[DFT (PBEsol)] hexagonal La2O2S in P-3m1, at 2 GPa: atomic volume = 18.9 A^3/atom [experiment: La2O2S (P-3m1) at ambient pressure: volume 19.70 Å³/atom (diffraction)]
[DFT (PBEsol)] zinc-blende AlAs in F-43m, +0.8% uniaxial strain along [001]: crystal density = 3.682 g/cc, mean nearest-neighbor separation = 2.462 Å, shortest As nearest-neighbour distance = 2.462 Å, longest As bond length in the first coordination shell = 2.462 Å, average transverse strain = -0.265 % [experiment: unstrained AlAs (F-43m): density 3.7 g/cm³]
[PW91] O3-NaScO2: theoretical band-gap energy = 3.99 eV
[r2SCAN meta-GGA] intermetallic CdIn in Fd-3m, no. 227: density of electronic states g(E) within roughly 0.2 eV on either side of the Fermi level = 0.389 states/eV per atom, Fermi-surface average of vF = 12.05 10⁵ m/s